formula	symmetry	functional	result	expt.
B2 MgY	-	DFT-PBE	formation energy -0.11 eV/atom	formation enthalpy = -25.2 kJ/mol (powder)
HfCrN2	#141	DFT-r2SCAN	density 10.16 g/cm³; energy above competing phases 38 meV/atom; cohesive energy 6.21 eV/atom; states at Fermi level 0.30 per eV per atom	-
Bi2Pb2Se5	#164	r2SCAN+rVV10	volume 29.0 Å³/atom	-
CuMnF4	C2/m	r2SCAN+U	formation energy -2.37 eV/atom	-